MgPb2S2Se (Imm2, #44), under biaxial strain of +1.5% in the (100) plane
functional: PBE
lattice constant a: 4.007 Å
b-axis lattice constant: 6.053 Å
c lattice constant: 12.70 Å
mass density: 6.273 g/cm^3
mean nearest-neighbour (NN) spacing: 2.779 Å
minimum distance from Pb to its nearest neighbors: 2.883 Å

Cr2Ni6P3 (Pmmn, #59)
functional: PBE
lattice constant a: 3.504 Å
b-axis lattice constant: 12.58 Å
c lattice constant: 5.619 Å

Bi5Sb3 (R3m, #160), at a pressure of 3 GPa
functional: r2SCAN
lattice constant a: 8.835 Å
c lattice constant: 11.46 Å
mass density: 9.068 g/cm^3
mean nearest-neighbour (NN) spacing: 2.984 Å
minimum distance from Sb to its nearest neighbors: 2.977 Å
distance from antimony to the furthest atom in its first coordination sphere: 2.982 Å

Bi2AsSb3Se4Te5, sheet, +1.2% uniaxial strain along a shortest lattice vector
functional: LDA
lattice constant a: 4.139 Å
b-axis lattice constant: 21.27 Å
mean nearest-neighbour (NN) spacing: 2.872 Å
geometric thickness (center to center of the outermost atoms): 7.054 Å
minimum distance from Se to its nearest neighbors: 2.756 Å
distance from selenium to the furthest atom in its first coordination sphere: 3.059 Å

GeSi2O6 (C2), +1% biaxial strain in the (001) plane
functional: PBEsol
lattice constant a: 8.743 Å
b-axis lattice constant: 4.971 Å
c lattice constant: 5.501 Å
mass density: 3.123 g/cm^3
mean nearest-neighbour (NN) spacing: 1.650 Å
minimum distance from O to its nearest neighbors: 1.633 Å

Al3InN4 (Cm), +0.75% uniaxial strain along [010]
functional: r2SCAN
lattice constant a: 11.75 Å
b-axis lattice constant: 3.226 Å
c lattice constant: 5.561 Å
mass density: 4.484 g/cm^3
mean nearest-neighbour (NN) spacing: 1.919 Å
minimum distance from In to its nearest neighbors: 2.082 Å

ordered Ge0.5Si0.5O2 (Cmmm, #65), under biaxial strain of +1% in the (001) plane
functional: PBEsol
lattice constant a: 6.123 Å
b-axis lattice constant: 6.190 Å
c lattice constant: 2.770 Å
mass density: 5.211 g/cm^3
mean nearest-neighbour (NN) spacing: 1.816 Å
minimum distance from O to its nearest neighbors: 1.797 Å

zirconium silicate (P-3m1, #164)
functional: PBEsol
lattice constant a: 5.515 Å
c lattice constant: 10.24 Å
mass density: 2.257 g/cm^3
mean nearest-neighbour (NN) spacing: 1.746 Å
experimental value: ZrSiO4 (zircon, I41/amd): density 4.7 g/cm³ (298 K)

YTaAg2Cu8 (R3m, #160), under biaxial strain of -2% in the (0001) plane
functional: r2SCAN
lattice constant a: 4.808 Å
c lattice constant: 24.63 Å
mass density: 10.04 g/cm^3
mean nearest-neighbour (NN) spacing: 2.541 Å
minimum distance from Y to its nearest neighbors: 2.827 Å
distance from yttrium to the furthest atom in its first coordination sphere: 3.143 Å

Mn2CoNiSb2 (R3m, #160)
functional: PBE
lattice constant a: 4.135 Å
c lattice constant: 20.35 Å
mass density: 7.785 g/cm^3
mean nearest-neighbour (NN) spacing: 2.525 Å
minimum distance from Ni to its nearest neighbors: 2.540 Å
distance from nickel to the furthest atom in its first coordination sphere: 2.571 Å

BaLaNi2O5 (P4/mmm)
functional: PBE+U
lattice constant a: 3.975 Å
c lattice constant: 7.779 Å

Ag5CuSn2 (Pm, #6), +2% strain applied along the [010] axis
functional: r2SCAN
lattice constant a: 7.838 Å
b-axis lattice constant: 4.777 Å
c lattice constant: 7.852 Å
mass density: 9.593 g/cm^3
mean nearest-neighbour (NN) spacing: 2.870 Å
mean transverse strain ε_trans: -0.761 %

LaY4N5 (R-3m, #166), under biaxial strain of -1% in the (0001) plane
functional: PBE
lattice constant a: 3.485 Å
c lattice constant: 43.55 Å
mass density: 6.140 g/cm^3
mean nearest-neighbour (NN) spacing: 2.470 Å
minimum distance from La to its nearest neighbors: 2.576 Å
distance from lanthanum to the furthest atom in its first coordination sphere: 2.576 Å

CsNaPb2Br6 (P4/mmm), at 2 GPa
functional: PBEsol
lattice constant a: 5.691 Å
c lattice constant: 11.44 Å
mass density: 4.703 g/cm^3
mean nearest-neighbour (NN) spacing: 3.067 Å
minimum distance from Cs to its nearest neighbors: 4.024 Å
distance from cesium to the furthest atom in its first coordination sphere: 4.249 Å

BaCrSb2 (I4/mmm, #139), -0.75% strain applied along the [001] axis
functional: PBEsol
lattice constant a: 4.319 Å
c lattice constant: 24.39 Å
mass density: 6.317 g/cm^3
mean nearest-neighbour (NN) spacing: 2.979 Å
minimum distance from Cr to its nearest neighbors: 2.693 Å
distance from chromium to the furthest atom in its first coordination sphere: 3.054 Å

MnCo (Pm-3m, #221), under biaxial strain of +1.5% in the (111) plane
functional: PBEsol
lattice constant a: 2.829 Å
mass density: 8.352 g/cm^3
mean nearest-neighbour (NN) spacing: 2.412 Å
minimum distance from Mn to its nearest neighbors: 2.412 Å
distance from manganese to the furthest atom in its first coordination sphere: 2.463 Å
out-of-plane strain ε⊥ for the (111) orientation: -0.850 %

NbMoSn2S8 (Pmm2, #25), under biaxial strain of +0.75% in the (010) plane
functional: PBE+D3(BJ)
lattice constant a: 3.440 Å
b-axis lattice constant: 11.56 Å
c lattice constant: 6.218 Å
mass density: 4.585 g/cm^3
mean nearest-neighbour (NN) spacing: 2.475 Å
minimum distance from Nb to its nearest neighbors: 2.472 Å

Nb3AlC2 (P63/mmc), -0.5% uniaxial strain along [0001]
functional: PBEsol
lattice constant a: 3.102 Å
c lattice constant: 18.96 Å
mass density: 6.932 g/cm^3
mean nearest-neighbour (NN) spacing: 2.286 Å
minimum distance from C to its nearest neighbors: 2.161 Å
distance from carbon to the furthest atom in its first coordination sphere: 2.220 Å

Sc2Ge2Te5 (P-3m1, #164), under biaxial strain of -2% in the (0001) plane
functional: rVV10
lattice constant a: 4.150 Å
c lattice constant: 17.50 Å
mass density: 5.554 g/cm^3
mean nearest-neighbour (NN) spacing: 2.937 Å
minimum distance from Ge to its nearest neighbors: 2.994 Å
distance from germanium to the furthest atom in its first coordination sphere: 3.019 Å

ZnV2O4 (I41/amd), +2.4% uniaxial strain along [110]
functional: PBE
lattice constant a: 5.955 Å
c lattice constant: 8.470 Å
mass density: 5.117 g/cm^3
mean nearest-neighbour (NN) spacing: 1.985 Å
minimum distance from V to its nearest neighbors: 2.012 Å
distance from vanadium to the furthest atom in its first coordination sphere: 2.041 Å
experimental value: unstrained ZnV2O4 (I41/amd): a = 5.953, c = 8.374 Å (1.8 K, neutron powder diffraction); unstrained ZnV2O4 (spinel, Fd-3m): density 5.16 g/cm³ (X-ray density)

Cu6SnSb (Pmm2, #25), -1.5% strain applied along the [001] axis
functional: PBE
lattice constant a: 4.362 Å
b-axis lattice constant: 5.594 Å
c lattice constant: 4.846 Å
mass density: 8.732 g/cm^3
mean nearest-neighbour (NN) spacing: 2.649 Å
minimum distance from Cu to its nearest neighbors: 2.608 Å

ordered Hf0.5Zr0.5O2 (Pmmn, #59), -0.5% strain applied along the [100] axis
functional: LDA
lattice constant a: 3.527 Å
b-axis lattice constant: 3.555 Å
c lattice constant: 10.19 Å
mass density: 8.671 g/cm^3
mean nearest-neighbour (NN) spacing: 2.061 Å
minimum distance from Zr to its nearest neighbors: 2.065 Å

WMo2ReSe8 (P-6m2)
functional: PBE+D3(BJ)
lattice constant a: 3.268 Å
c lattice constant: 25.34 Å
mass density: 8.459 g/cm^3
mean nearest-neighbour (NN) spacing: 2.527 Å
minimum distance from W to its nearest neighbors: 2.532 Å
distance from tungsten to the furthest atom in its first coordination sphere: 2.532 Å

SnSi4CGe4 (R3m, #160), at a pressure of 3 GPa
functional: LDA
lattice constant a: 3.760 Å
c lattice constant: 46.95 Å
mass density: 4.624 g/cm^3
mean nearest-neighbour (NN) spacing: 2.242 Å

Ga2InB3N6 (R3, #146), at a pressure of 3 GPa
functional: rev-vdW-DF2
lattice constant a: 5.000 Å
c lattice constant: 18.34 Å
mass density: 4.652 g/cm^3
mean nearest-neighbour (NN) spacing: 1.577 Å

VOF3 (Pnc2), +1.5% biaxial strain in the (100) plane
functional: PBE+D3(BJ)
lattice constant a: 4.868 Å
b-axis lattice constant: 4.998 Å
c lattice constant: 11.67 Å
mass density: 2.900 g/cm^3
mean nearest-neighbour (NN) spacing: 1.777 Å
minimum distance from F to its nearest neighbors: 1.722 Å
experimental value: unstrained VOF3 (phase not stated): density 2.459 g/cm³ (293 K, pycnometry)

Dy3Co6In5 (Immm)
functional: PBE
lattice constant a: 4.301 Å
b-axis lattice constant: 9.599 Å
c lattice constant: 12.64 Å

2H-tungsten diselenide, under biaxial strain of -0.5% in the (0001) plane
functional: PBE+D3(BJ)
lattice constant a: 3.264 Å
c lattice constant: 12.81 Å
mass density: 9.598 g/cm^3
mean nearest-neighbour (NN) spacing: 2.533 Å
minimum distance from Se to its nearest neighbors: 2.533 Å
distance from selenium to the furthest atom in its first coordination sphere: 2.533 Å
experimental value: unstrained WSe2 (P63/mmc): a = 3.286 Å (synchrotron powder XRD), density 9.2 g/cm³

Pr3AlC (Pm-3m, #221)
functional: PBE
lattice constant a: 4.985 Å
mass density: 6.188 g/cm^3
mean nearest-neighbour (NN) spacing: 2.699 Å

orthorhombic tridymite (silica) (C2221, #20)
functional: PBE
lattice constant a: 5.042 Å
b-axis lattice constant: 8.898 Å
c lattice constant: 8.397 Å
mass density: 2.119 g/cm^3
mean nearest-neighbour (NN) spacing: 1.620 Å
shortest distance between silicon and a neighbouring atom: 1.616 Å
experimental value: a = 5.034, b = 8.755, c = 8.212 Å (diffraction, on the paper's own axes), density 2.26 g/cm³ (α-tridymite)

WCo2Al (Fm-3m), spins ferromagnetic
functional: PBEsol
lattice constant a: 5.826 Å
mass density: 11.04 g/cm^3
mean nearest-neighbour (NN) spacing: 2.523 Å

YInN2 (P4/nmm), -0.75% biaxial strain in the (001) plane
functional: PBE
lattice constant a: 3.418 Å
c lattice constant: 9.475 Å
mass density: 6.954 g/cm^3
mean nearest-neighbour (NN) spacing: 2.322 Å
minimum distance from N to its nearest neighbors: 2.258 Å
distance from nitrogen to the furthest atom in its first coordination sphere: 2.444 Å